Simulation summary

According to HSE06, ScHfIrRh (F-43m) has a calculated band gap E_g of 0.0 eV.

According to r2SCAN, LuYO3 (P21/m) (on the lattice of LaYO3) has a calculated band gap E_g of 3.4 eV.

At the HSE06+D3(BJ) level, La₂YF₃Br₆ (No. 12) shows a calculated band gap E_g of 4.6 eV.

At the TPSSh level, SrCa₂N₂ (No. 164) shows a calculated band gap E_g of 2.3 eV.

At the HSEsol level, Pt₂SSe₂Te (No. 156) shows a calculated band gap E_g of 0.0 eV.

According to HISS, Rb₂GaF₅ (No. 123) has a calculated band gap E_g of 9.1 eV.

At the MS-PBEl level, Au₃In (No. 25) shows a calculated band gap E_g of 0.0 eV.

According to HSE06, V₂In (No. 139) (-1% (001) biaxial strain) has a calculated band gap E_g of 0.0 eV.

At the r2SCAN level, BaAg₂SnS₂Te₂ (No. 5) shows a calculated band gap E_g of 0.9 eV.

According to r2SCAN0, wurtzite ZnTe (P63mc) (+2.4% biaxial strain in the (0001) plane) has a calculated band gap E_g of 3.0 eV. As measured, ZnTe (P63mc) has a band gap of 2.3 eV (nanostructure, micro-photoluminescence of single nanowires at room temperature).

At the DD-PBE0 level, RbSc₂Cl₇ (No. 65) (+1.5% (001) biaxial strain) shows a calculated band gap E_g of 5.0 eV.

According to r2SCAN, Fr₂AgBiCl₆ (No. 225) has a calculated band gap E_g of 2.2 eV.

According to HSE12s+SOC, Ta₂Nb₂CN (No. 156) (-1% (112̄0) biaxial strain) has a calculated band gap E_g of 0.0 eV.

At the HSE06 level, IrCu₃ (No. 187) shows a calculated band gap E_g of 0.0 eV.

At the HSE06 level, GaAl₂P₃ (No. 156) (-3.6% (0001) biaxial strain) shows a calculated band gap E_g of 1.8 eV.

At the PBEsol level, Sc₂S (No. 186) shows a calculated band gap E_g of 0.0 eV.

At the TASK level, Mg₄GeSe₅ (No. 87) shows a calculated band gap E_g of 1.5 eV.

According to GW (G0W0@r2SCAN), β-Ga2O3 (C2/m) (-2% uniaxial strain along [010]) has a calculated band gap E_g of 4.6 eV. In experiments on unstrained Ga2O3 (C2/m), the band gap is 4.8 eV.

At the vdW-DF-cx level, LaSb₂O₄Br (No. 123) shows a calculated band gap E_g of 0.4 eV.

According to B3PW91, B2 RbI has a calculated band gap E_g of 4.8 eV. In the lab, RbI (rocksalt, Fm-3m) shows a band gap of 6.1 eV.

At the r2SCAN level, GeSi₅N₈ (No. 216) (+0.8% [111] uniaxial strain) shows a calculated band gap E_g of 4.0 eV.

According to HSE06, Gd₆TeO₁₂ (No. 148) has a calculated band gap E_g of 4.4 eV.

According to evGW0@r2SCAN, Al2BP3 (P3m1) (+3% uniaxial strain along [0001]) has a calculated band gap E_g of 1.8 eV.

At the HISS level, NbPd₂P₂ (No. 164) shows a calculated band gap E_g of 0.0 eV.

At the DD-RSH-CAM level, Cu₃TaS₂Te₂ (No. 35) shows a calculated band gap E_g of 2.1 eV.

At the optB88-vdW level, Cd₂Ga₂S₅ (No. 164) (lattice fixed to that of Mg₂Ga₂S₅) shows a calculated band gap E_g of 0.5 eV.

According to r2SCAN, La₄CdNiO₄ (No. 65) has a calculated band gap E_g of 0.0 eV.

According to HSE12s, Sn₂GeSi (No. 156) (-0.75% (112̄0) biaxial strain) has a calculated band gap E_g of 0.0 eV.

At the PBE0-1/3 level, CsNa₂Bi (No. 225) shows a calculated band gap E_g of 1.5 eV.

At the HSE06 level, AgAs3 (R-3m) shows a calculated band gap E_g of 0.0 eV.

According to WC, Ga₂TeSe (No. 99) has a calculated band gap E_g of 0.0 eV. As measured, GaTe0.5Se0.5 (alloy, monoclinic, C2/m) has a band gap of 1.8 eV (nanostructure, photoluminescence).

At the optB88-vdW level, Sr₄Sc₄In₃Ga (No. 107) (-2% [110] uniaxial strain) shows a calculated band gap E_g of 0.0 eV.